## inverse perovskite La3InN
MACE-MPA-0 (machine-learned potential) results
formation energy per atom: -0.90 eV per atom

## B2 ScIr
PET-OMAD-S (machine-learned potential) results
formation energy per atom: -1.01 eV per atom
experimental value: formation enthalpy = -180 kJ/mol, or -0.93 eV per atom (give or take 0.031, by direct synthesis calorimetry)

## lithium aluminum germanide LiAlGe (P4/nmm)
r2SCAN results
formation energy per atom: -0.28 eV per atom

## MoTaCN (P4/mmm)
MACE-MPA-0 (machine-learned potential) results
formation energy per atom: -0.48 eV per atom

## ilmenite-type cadmium metastannate
LAK results
remark: doubtful: it includes the strain energy of another functional's geometry
formation energy per atom: -1.80 eV per atom

## GaAl2AsN4 (I-42m)
PET-OMat-S (machine-learned potential) results
formation energy per atom: -0.48 eV per atom

## 6H-SiC (P63mc)
PBEsol results
formation energy per atom: -0.27 eV per atom
experimental value: formation enthalpy = -65.2 kJ/mol (6H, 298 K)

## titanium tungsten nitride TiWN (P3m1)
r2SCAN results
formation energy per atom: -0.85 eV per atom

## NbTaMo (I4mm)
SevenNet-l3i5 (machine-learned potential) results
formation energy per atom: -0.10 eV per atom

## hafnium tantalum carbide HfTa2C3 (P-3m1)
PET-OMat-S (machine-learned potential) results
formation energy per atom: -0.80 eV per atom

## Au-In-Sn compound Au2InSn (P-6m2)
PBEsol results
formation energy per atom: -0.23 eV per atom

## sodium aluminum silicide NaAlSi (F-43m)
PBEsol results
formation energy per atom: 0.09 eV per atom